Calculated properties

* AlAs<sub>3</sub>Ga<sub>2</sub> in Cm, No. 8, S<sub>As</sub> (site 5 of 6), 8.33% S: DFT-PBEsol (remark: doubtful) net spin moment of the cell 0.040 μB, largest spin moment on one atom 0.003 μB
* Hg<sub>2</sub>STe(11-20) surface in R3m, No. 160, 8.8 Å film: MACE-MPA-0 (machine-learned potential) surface energy 0.1 J/m²
* MgCdCaO3 in C2/m: DFT-r2SCAN (remark: doubtful) hole mass (harmonic mean over directions) 3.112 m_e
* CsMo<sub>3</sub>Se<sub>3</sub> in P6<sub>3</sub>/m, No. 176, Te<sub>Se</sub>, 1 in 12: DFT-HSE06 calculated widest gap near the Fermi level 0.304 eV, calculated gap between filled and empty levels 0.304 eV
* Al<sub>6</sub>GaLuO<sub>12</sub> in R3, No. 146: MACE-MPA-0 (machine-learned potential) volume 9 Å³ per atom
* NbSe<sub>3</sub>TeW in Pm, No. 6, P<sub>Se</sub> (site 4 of 6), 8.33% P: PBE+D3(BJ) lattice constant a 5.884 Å, lattice constant b 3.364 Å, lattice constant c 13.03 Å, mean distance from the doped site to its 3 nearest neighbours 2.435 Å, change in volume per atom -0.519 %
* beta-Sn(101) surface, 17.0 Å film: DFT (LDA) work function 4.4 eV [expt.: Sn (I41/amd): work function 4.42 eV]
* CoMg<sub>4</sub>O<sub>5</sub> in Immm, No. 71: MACE-MPA-0 (machine-learned potential) bulk modulus 148 GPa
* CrSe<sub>2</sub>V in P-3m1, No. 164: SevenNet-0 (machine-learned potential) (remark: not the ground state; without LO-TO splitting) highest zone-center phonon frequency 209 cm⁻¹
* CGeSn<sub>2</sub>(11-20) surface in R3m, No. 160, 7.8 Å film: DFT-PBE electron affinity 4.0 eV
* GaIn<sub>4</sub>La<sub>3</sub> in I4/mcm, No. 140: PET-OMAD-S (machine-learned potential) formation energy -0.5 eV per atom
* Ga2AsN in P-4m2: r2SCAN+D4 elastic Debye temperature 432.6 K